NiFe (space group P4/nmm, No. 129) by EAM (force field) (remark: doubtful: it relaxed to a cell whose proportions differ from the given one's by over 8%) -> volume 11 Å³/atom [measured: NiFe (P4/mmm): volume = 11.49 Å³/atom (diffraction)]
Gd2ZrO5 (001) surface (space group Cmcm, No. 63), 16.3 Å thick film by HSE -> net magnetic moment μ 1.8 μB per atom
Mg2BiO4 (space group I41/amd, No. 141) by GGA-PBEsol -> average DOS within approximately ±0.4 eV of the Fermi level 0.279 states/eV per atom
ZnMoO4 (space group P2/c), As substituting for O (2-fold site), 1 in 16 by HSE -> a-axis length 4.856 Å, lattice parameter b 6.362 Å, unit-cell edge length c 4.985 Å, d_avg (doped site to nearest atom) 1.866 Å, relative change in volume per atom 15.78 %
CaRh6Ge3Sb (space group P-6m2, No. 187), Sn_Ge center, 1 out of 9 by r²SCAN -> average DOS within approximately ±0.4 eV of the Fermi level 0.385 states/eV per atom
FeCo2Pt5Ni2 (110) surface (space group P2/m, No. 10), 6.9 Å thick film by GGA-PBEsol -> E_vac − EF 5.2 eV
W3MoS8 (space group Pm, No. 6), 2D form, 1 layer thick by TM -> electron affinity 4.0 eV
ZrIr (space group P21/m), neutral Ir-on-Zr antisite (14-fold site), 32-atom cell by HISS -> average DOS within approximately ±0.4 eV of the Fermi level 0.392 states/eV per atom
MgZn2S3 (010) surface (space group Imm2, No. 44), 17.4 Å thick film by GGA-PBEsol -> surface formation energy 0.5 J m⁻²
AuAg4In (space group Cmmm, No. 65) by GGA-PBEsol (remark: without LO-TO splitting) -> top zone-centre optical mode 161 cm-1
Sc2Rh5AlB2 (space group P4/mbm, No. 127), V_Sc× center, 40-site supercell, all Δμ = 0 relative to the elemental phases by r²SCAN -> E_f 4.0 eV
SrMg2AuGa (100) surface (space group I4mm, No. 107), 8.9 Å thick film by r²SCAN -> average DOS within approximately ±0.2 eV of the Fermi level 0.671 states/eV per atom
Zn3V2O8 (space group Cmce), H substituting for O (4-fold site), 1 in 16 by PBEsol+DMFT -> long-time d-shell moment in the paramagnet (maximum over sites) 0.971 μ_B, largest instantaneous d-electron local moment 1.671 μ_B
BiSb3S6 (space group P21/m, No. 11) by r²SCAN -> conduction-band effective mass 0.30 m_e
HfZr3N2 (space group P-3m1, No. 164), V_N× center (next to 6 Zr), 36-site supercell, all Δμ = 0 relative to the elemental phases by PET-OMAD-S (machine-learned potential) -> E_f 4.4 eV
W8Ru (space group I4/mmm, No. 139) by PET-MAD-S 1.6 (machine-learned potential) -> bulk modulus B 248 GPa